* orthorhombic Li3Bi (lithium bismuthide) [Immm]: GGA-PBEsol orientationally averaged effective hole mass (harmonic average) 0.217 m₀, G_VRH 23.40 GPa, modulus of elasticity (Hill average) 55.72 GPa, max. Γ phonon freq. (computed cell) 382.2 1/cm, Poisson's ratio (Voigt–Reuss–Hill average) 0.191, longitudinal sound speed in the polycrystalline material 3.431 km s⁻¹
* hexagonal ScSe (scandium monoselenide) [P-6m2]: SOGGA mean density of states in a window of roughly ±0.2 eV centred on EF 1.321 states/eV per atom, average Fermi velocity 2.404 10⁵ m/s
* tetragonal TaCuZn2 [P4/mmm]: vdW-DF-C09 mean density of states in a window of roughly ±0.2 eV centred on EF 0.364 states/eV per atom, average Fermi velocity 6.876 10⁵ m/s
* cubic Ta3Ag [Pm-3n]: SevenNet-l3i5 (machine-learned potential) E_form 0.26 eV per atom
* hexagonal LaPtSn [P-6m2], -3.6% biaxial strain in the (11-20) plane: r²SCAN cell volume per atom 24.2 Å³ per atom [lab value: unstrained LaPtSn (Pnma): volume = 23.63 Å³/atom (diffraction)]
* cubic Ni3Zn [Pm-3m]: HSE computed electronic band gap 0.00 eV
* cubic PtSi2 [Fm-3m]: HSE (remark: without LO-TO splitting) highest-frequency Γ mode without LO–TO splitting 313 1/cm
* trigonal Nb2C (diniobium carbide) [P-31m], on the lattice of W2C: HSE computed electronic band gap 0.00 eV [lab value: unstrained NbC0.5 (alloy, orthorhombic): band gap = 0 eV (a metal, no gap)]
* tetragonal Er2ScInO [P4/mmm]: HSE (remark: doubtful) cell volume per atom 20.0 Å³ per atom
* orthorhombic TaVGe [Imma]: HSE lowest optical phonon frequency at Γ (imaginary shown as negative) 104.7 1/cm
* rhombohedral KSr2O6I [R-3]: GGA-PBEsol me* 0.60 m₀
* Zr2Co2FeNi [C2/m], on the lattice of Zr2Co2NiPd: HSE mean density of states in a window of roughly ±0.2 eV centred on EF 0.514 states/eV per atom, spin polarization near the Fermi level 16.55 %, largest single-site spin moment (m_max) 3.166 μB
* rhombohedral AgIrS2 [R3m], on the lattice of KIrS2: MVS computed minimum direct band gap 1.208 eV
* cubic TaNiSi [F-43m]: WC lowest optical phonon frequency at Γ (imaginary shown as negative) 237.1 1/cm
* cubic Cu4SeO [P-43m]: GGA-PBEsol cell volume per atom 16.9 Å³ per atom
* orthorhombic Si5C3 [Amm2], at 4 GPa: GGA-PBEsol mean density of states in a window of roughly ±0.2 eV centred on EF 0.288 states/eV per atom
* orthorhombic BaCaIrAgN [Imma]: r²SCAN-L cell volume per atom 22.5 Å³ per atom
* rhombohedral Cd3Zn2Se2Te3 [R3m], +1.5% biaxial strain in the (0001) plane: HSE lowest optical phonon frequency at Γ (imaginary shown as negative) 25.37 1/cm
* rhombohedral InBNAs [R3m], +4.5% shear strain between [1-100] and [0001]: OFR2 mean density of states in a window of roughly ±0.2 eV centred on EF 0.035 states/eV per atom, energy relative to the unstrained structure 4.143 meV atom⁻¹, shear stress 1.923 GPa
* monoclinic HfSnO4 [C2/m]: GGA-PBEsol lowest optical phonon frequency at Γ (imaginary shown as negative) 69.30 1/cm
* monoclinic TiSi3O8 [P2/m]: r²SCAN θD from the mean sound velocity 1083 K
* tetragonal MoNbO4 [P-421m]: GGA-PBEsol (remark: without LO-TO splitting) highest-frequency Γ mode without LO–TO splitting 725 1/cm
* tetragonal Y2AsN [P4/mmm], at 2.5 GPa: WC lowest optical phonon frequency at Γ (imaginary shown as negative) -164.8 1/cm
* L12 Mn3Pt [Pm-3m], +1.2% uniaxial strain along [110]: mBEEF computed electronic band gap 0.00 eV [lab value: unstrained Mn3Pt (cubic L1_2, Pm-3m): band gap = 0 eV (metallic, no gap)]